Simulation summary

CaRuCuSi2 (#119) was studied in SOGGA11, where its density of states within about 0.2 eV of the Fermi level equals 0.565 states/eV per atom. TaV3Zn2C2 (#156) was studied in r2SCAN+SOC, where its density of states within about 0.2 eV of the Fermi level equals 0.464 states/eV per atom. PtNiSi (F-43m) was studied in MS-PBEl, where its density of states within about 0.2 eV of the Fermi level equals 0.512 states/eV per atom and its mean Fermi velocity equals 5.415 10⁵ m/s. WNb2Mo3 (#65) was studied in LDA, where its density of states within about 0.2 eV of the Fermi level equals 0.535 states/eV per atom. Within LDA, molybdenum (#229) (+3% uniaxial strain parallel to [001]) is found to have a density of states within about 0.2 eV of the Fermi level of 0.662 states/eV per atom, a mean Fermi velocity of 7.585 10⁵ m/s, a Drude plasma energy (mean over directions) of 8.490 eV, a Drude plasma energy (in the basal plane) of 8.523 eV, a Drude plasma energy (along c) of 8.423 eV and a resistivity times mean free path, ρλ (mean over directions) of 6.088 10⁻¹⁶ Ω m². When Mo (Im-3m) is measured, the product of resistivity and mean free path is 7.7 10⁻¹⁶ Ω m² (film, 295 K, by Fuchs' model, Fuchs-Sondheimer fit of resistivity against thickness). When unstrained Mo (Im-3m) is measured, the plasma energy is 7.5 eV, the plasma energy is 7.46 eV (Drude fit by eye to infrared optical constants) and the plasma energy is 7.46 eV (by Drude fit to optical constants). PbRuF6 (#148) was studied in PBEsol, where its density of states within about 0.2 eV of the Fermi level equals 0.881 states/eV per atom, its spin polarisation near the Fermi level equals -100 % and its largest spin moment on one atom equals 1.253 μB. Within HSE06, HfTiZnIn (P4mm) is found to have a density of states within about 0.2 eV of the Fermi level of 0.794 states/eV per atom and a mean Fermi velocity of 3.094 10⁵ m/s. Within PBEsol, A7 antimony (applied [1-100]–[0001] shear of +1.12%) is found to have a density of states within about 0.2 eV of the Fermi level of 0.070 states/eV per atom, an energy relative to the unstrained cell of 0.456 meV/atom and a shear stress of 0.436 GPa. Sc2Cu3In2 (R-3m) was studied in HSE06, where its density of states within about 0.2 eV of the Fermi level equals 0.491 states/eV per atom. Within PBEsol, MgY2Zn (#225) is found to have a density of states within about 0.2 eV of the Fermi level of 1.107 states/eV per atom, a mean Fermi velocity of 2.521 10⁵ m/s, a shear modulus (Hill average) of 26.11 GPa, a Young's modulus (Hill average) of 67.17 GPa, an elastic constant C11 of 69.39 GPa and an elastic constant C12 of 43.84 GPa. Zr2MoAu (#225) was studied in r2SCAN, where its density of states within about 0.2 eV of the Fermi level equals 0.767 states/eV per atom and its mean Fermi velocity equals 4.249 10⁵ m/s. Within HSE06, Sc3Ag2Zn (P4/mmm) is found to have a density of states within about 0.2 eV of the Fermi level of 0.552 states/eV per atom, a shear modulus (Hill average) of 42.73 GPa, a Young's modulus (Hill average) of 109.2 GPa, an elastic constant C11 of 118.8 GPa, an elastic constant C12 of 63.03 GPa and an elastic constant C13 of 66.01 GPa.